orthoferrite SmFeO3: calculated and measured properties

Highest zone-center phonon (calculated without LO-TO splitting)
- calculated, r2SCAN+U: 655 cm⁻¹
- lab: 640.5 cm⁻¹ (powder, 80 K, Raman)

Bulk modulus
- calculated, r2SCAN+U: 190 GPa
- calculated, r²SCAN: 190 GPa
- lab: 183 GPa (orthorhombic perovskite, powder, synchrotron XRD in diamond anvil cell)

Formation energy
- calculated, LAK: -2.837 eV/atom
- calculated, BEEF-vdW: -2.438 eV/atom
- calculated, PBE0: -2.747 eV/atom
- calculated, r2SCAN+D3: -2.821 eV/atom
- calculated, r²SCAN: -2.788 eV/atom
- calculated, PBE: -2.378 eV/atom
- calculated, PBEsol: -2.452 eV/atom
- calculated, rVV10: -2.58 eV/atom
- calculated, HSEsol: -2.804 eV/atom
- calculated, BLYP: -2.485 eV/atom
- calculated, PBE+U: -2.85 eV/atom
- calculated, HSE06: -2.726 eV/atom
- calculated, LDA: -2.678 eV/atom
- calculated, RPBE: -2.225 eV/atom
- lab: -1367 kJ/mol, or -2.834 eV/atom (formation enthalpy, compiled experimental thermochemistry)
- lab: -1355 kJ/mol, or -2.809 eV/atom (formation enthalpy, 298.15 K, solid-state electrochemical cells and DSC)